{"compound": "Ti2NbZn6", "space_group": "P6/mmm", "method": "r2SCAN", "average titanium spin moment with its induced spin polarisation included [μB]": 0.53}
{"compound": "RhSeCl", "space_group": "#156", "method": "r²SCAN+rVV10", "in-plane (ab) hole effective mass [m0]": 1.4, "hole mass parallel to the c-axis [m0]": 2.5}
{"compound": "lead plutonium vanadium oxide PbPuV2O8", "space_group": "#12", "method": "r²SCAN+U", "theoretical minimum direct band gap [eV]": 1.64, "theoretical band gap including spin-orbit coupling [eV]": 1.71}
{"compound": "Nb-Ni-Zn compound NbNi6Zn", "space_group": "#123", "method": "r2SCAN", "Zn quadrupolar coupling magnitude [MHz]": 1.30, "position of the highest-frequency peak in the zinc NQR spectrum [MHz]": 0.389}
{"compound": "thallium praseodymium neodymium sulfide Tl2PrNdS4", "space_group": "#10", "method": "r²SCAN+rVV10", "ΔEf [eV atom⁻¹]": -1.67}
{"compound": "holmium scandium oxide HoScO3", "space_group": "#62", "method": "HSE06", "remark": "4f levels left out", "theoretical VBM–CBM gap [eV]": 6.39, "experiment": "HoScO3 (Pnma): band gap 5.95 eV (film, ellipsometry)"}
{"compound": "Mg-Ga-Sn compound Mg4GaSn", "space_group": "#12", "method": "r2SCAN", "5p orbital population per Sn atom (occupied states)": 3.8, "barycentre of the filled part of the Sn 5p band referenced to the Fermi energy [eV]": -3.08}
{"compound": "Sc-Au-Zn compound Sc6AuZn5", "space_group": "#65", "method": "r2SCAN", "plasma frequency ωp [eV]": 3.53, "Fermi-surface rms average of vF [×10⁵ m/s]": 3.61, "figure of merit ρ0λ [×10⁻¹⁶ Ω m²]": 15.1, "smallest principal plasma frequency [eV]": 2.86, "largest intraband plasma frequency [eV]": 4.07, "resistivity–mean free path product along the best axis [×10⁻¹⁶ Ω m²]": 11.5}
{"compound": "Ba-Sr-In compound Ba2SrIn2", "space_group": "#127", "method": "r2SCAN", "nearest-neighbour spacing d(In–In) [Å]": 2.94, "first-neighbor distance r(Sr–In) [Å]": 3.64, "first-neighbor distance r(Ba–In) [Å]": 3.75}
{"compound": "gallium bromide GaBr2", "space_group": "#52", "method": "r²SCAN+rVV10", "elastic modulus c44 [GPa]": 4.6, "elastic modulus c55 [GPa]": 5.6, "elastic modulus c66 [GPa]": 8.6}
{"compound": "Tutton salt (NH4)2Fe(SO4)2·6H2O", "method": "r²SCAN+U+rVV10", "average net Bader charge per N atom [e]": -1.19, "average net Bader charge per H atom [e]": 0.59, "average net Bader charge per Fe atom [e]": 1.54, "average net Bader charge per S atom [e]": 4.06, "average net Bader charge per O atom [e]": -1.36}
{"compound": "strontium hafnium sulfide SrHfS3", "space_group": "#148", "method": "r²SCAN+rVV10 shifted to the HSE06 gap", "ordinary index no at 589 nm (E ⊥ c)": 2.54, "refractive index for 589 nm light polarised parallel to the c-axis": 2.51}